With DFT-r2SCAN, we obtain for Mg₈IrIn₂ (space group Immm, No. 71) an unscreened Drude plasma energy of 5.12 eV, a lowest principal unscreened plasma frequency of 4.99 eV, a ħω of the lowest plasmon of 11.89 eV, a plasmonic quality factor −ε1/ε2 at 633 nm of 0.17, a fraction of incident sunlight absorbed by an opaque specimen of 33 % and a visible light transmission (VLT) through a 10 nm film of 15 %. With DFT-r2SCAN, we obtain for Y₃Pt₅ (space group Cmmm, No. 65) an average volume per atom of 19 Å3/atom. Calculations on KGaGeO₄ (space group P31c, No. 159) with DFT-r2SCAN yield an average volume of potassium atoms by Bader partitioning of 20.2 Å^3, an average volume of gallium atoms by Bader partitioning of 8.9 Å^3, an average volume of germanium atoms by Bader partitioning of 7.9 Å^3 and an average volume of oxygen atoms by Bader partitioning of 17.5 Å^3. Calculations on C₂H₈NBr (space group P2₁/m, No. 11) with r2SCAN+rVV10 yield a splitting of the top two valence bands of 0.00 eV. Calculations on ZrNb₂Rh₅ (space group Pbam, No. 55) with DFT-r2SCAN yield a closest Nb–Rh contact distance of 2.60 angstrom and a closest Zr–Rh contact distance of 2.70 angstrom. With DFT-r2SCAN, we obtain for Ti3IrGa2 (space group C2/c) an interband ε2 at 3 eV of 18 and an interband ε2 at 5 eV of 11. Calculations on Cu3As (space group Pmmn) with DFT-r2SCAN yield a bulk resistivity times mean free path along the axis where the product is largest of 30.5 ×10⁻¹⁶ Ω m². Calculations on Cu₂MnGeS₄ (space group Pmn2₁, No. 31) with DFT-HSE06 yield a calculated direct gap Eg^dir of 2.06 eV. In experiments on it, the band gap is 2.21 eV (orthorhombic wurtz-stannite, powder, diffuse reflectance UV-vis-NIR). Calculations on Sc₄C₂TeS (space group P-6m2, No. 187) with DFT-r2SCAN yield an unscreened Drude plasma energy of 2.77 eV, a lowest principal unscreened plasma frequency of 0.33 eV, a ħω of the lowest plasmon of 1.40 eV, a width of the transparency window above the plasmon of 0.00 eV, a fraction of incident sunlight absorbed by an opaque specimen of 63 % and a visible light transmission (VLT) through a 10 nm film of 36 %. With DFT-r2SCAN, we obtain for La₂Ni₂Cu₃ (space group C2/m, No. 12) an average volume of lanthanum atoms by Bader partitioning of 23.2 Å^3, an average volume of nickel atoms by Bader partitioning of 17.0 Å^3 and an average volume of copper atoms by Bader partitioning of 17.7 Å^3. With DFT-r2SCAN, we obtain for Zr2GeTe (space group R3m) a Zr 4d orbital occupancy per atom of 3.1, a barycentre of the filled part of the Zr 4d band referenced to the Fermi energy of -2.65 eV, a Ge 4s orbital occupancy per atom of 1.3, a barycentre of the filled part of the Ge 4s band referenced to the Fermi energy of -9.19 eV, a Ge 4p orbital occupancy per atom of 3.0 and a barycentre of the filled part of the Ge 4p band referenced to the Fermi energy of -2.93 eV. Calculations on Sr₂MgCu₃Sn₄ (space group P-4m2, No. 115) with DFT-r2SCAN yield a formation energy per atom of -0.4 eV/atom.